DFT results

r2SCAN+rVV10 run on Ni2GaAlS5 (space group R3m) finished: calculated band gap = 0.98 eV
HSE06 hybrid DFT run on MnN (space group P63/mmc) finished: calculated band gap = 0.00 eV
r2SCANh run on calcium thioaluminate (space group Pc, #7) finished: calculated band gap = 4.73 eV [experiment: CaAl2S4 (Fddd): band gap = 4.83 eV (single crystal, 13 K, optical absorption)]
r2SCAN meta-GGA run on Ca2GaC2N5 (space group Cmc21, #36) finished: calculated band gap = 2.18 eV
HSE06 hybrid DFT run on Bi3Mg6As (space group Ia-3, #206) finished: calculated band gap = 1.05 eV
HSE06 hybrid DFT run on ordered Cr2Se0.5S2.5 (space group C2, #5) finished: calculated band gap = 1.24 eV
r2SCAN meta-GGA run on VCd2Cs3S6 (space group C2/c, #15) finished: calculated band gap = 1.29 eV
DD-r2SCANH run on magnesium aluminate (space group Cmmm, #65) finished: calculated band gap = 7.75 eV
r2SCAN+rVV10 run on IrRuO5 (space group C2221, #20) finished: calculated band gap = 0.00 eV
HSE06 hybrid DFT run on SiO2 (space group P3121) finished: calculated band gap = 7.87 eV [experiment: band gap = 9.0 eV (quartz, approximate)]
r2SCAN+rVV10 run on Pd2CuRb2S4 (space group C2/m, #12) finished: calculated band gap = 0.55 eV
HSE06 hybrid DFT run on Zn2NCl (space group Pna21) finished: calculated band gap = 3.56 eV [experiment: band gap = 3.21 eV]
r2SCAN+rVV10 run on Al4In3TlSe8 (space group P-1, #2) finished: calculated band gap = 0.00 eV
r2SCAN+rVV10 run on ZrGaBiO5 (space group P-1, #2) finished: calculated band gap = 2.74 eV
r2SCAN+rVV10 run on SnZn3O5 (space group Pmn21, #31) finished: calculated band gap = 1.18 eV
HSE06 hybrid DFT run on tellurium disulfide (space group P-3m1, #164) finished: calculated band gap = 0.68 eV
DD-r2SCANH with spin-orbit coupling run on TlGaSe2 (space group C2/c) finished: calculated band gap = 2.03 eV [experiment: TlGaSe2 (monoclinic, C2/c): band gap = 1.95 eV (indirect)]
r2SCAN meta-GGA run on Co11Ho3B4 (space group P6/mmm, #191) (remark: 4f levels left out) finished: calculated band gap = 0.00 eV
r2SCAN meta-GGA run on Mo3AlN5 (space group Pmn21, #31) finished: calculated band gap = 0.00 eV
HSE06 hybrid DFT run on MgCa3Se4 (space group Pm-3m, #221) finished: calculated band gap = 2.04 eV
r2SCAN meta-GGA run on W2InYN6 (space group Pbcn, #60) finished: calculated band gap = 2.46 eV
HSE06 hybrid DFT run on magnesium scandium sulfide (space group C2/m, #12) finished: calculated band gap = 2.73 eV [experiment: MgSc2S4 (Fd-3m): band gap = 3.0 eV (powder, 300 K, optical)]
DD-r2SCANH with spin-orbit coupling run on LuB3O6 (space group Pca21, #29) finished: calculated band gap = 8.83 eV
r2SCAN meta-GGA run on Ca3TiO5 (space group R-3m) finished: calculated band gap = 4.13 eV
HSE06 hybrid DFT run on CuRh2O4 (space group I41/amd) finished: calculated band gap = 1.48 eV
r2SCAN meta-GGA run on ZrSc2MgO6 (space group R3, #146) finished: calculated band gap = 5.03 eV
HSE06 hybrid DFT run on Bi2CuGaO6 (space group R3) finished: calculated band gap = 1.46 eV
r2SCAN meta-GGA run on MgYLaO4 (space group Cmcm, #63) finished: calculated band gap = 3.12 eV
r2SCAN+rVV10 run on MoGa2Se6 (space group P1, #1) finished: calculated band gap = 1.09 eV
r2SCAN meta-GGA run on Mg2Ta8VBe36C28 (space group P4/mmm) finished: calculated band gap = 0.00 eV
r2SCAN meta-GGA run on CuFe2Zr (space group R3m, #160) finished: calculated band gap = 0.00 eV
r2SCAN meta-GGA run on Nb2CaS6 (space group P21/c, #14) finished: calculated band gap = 0.00 eV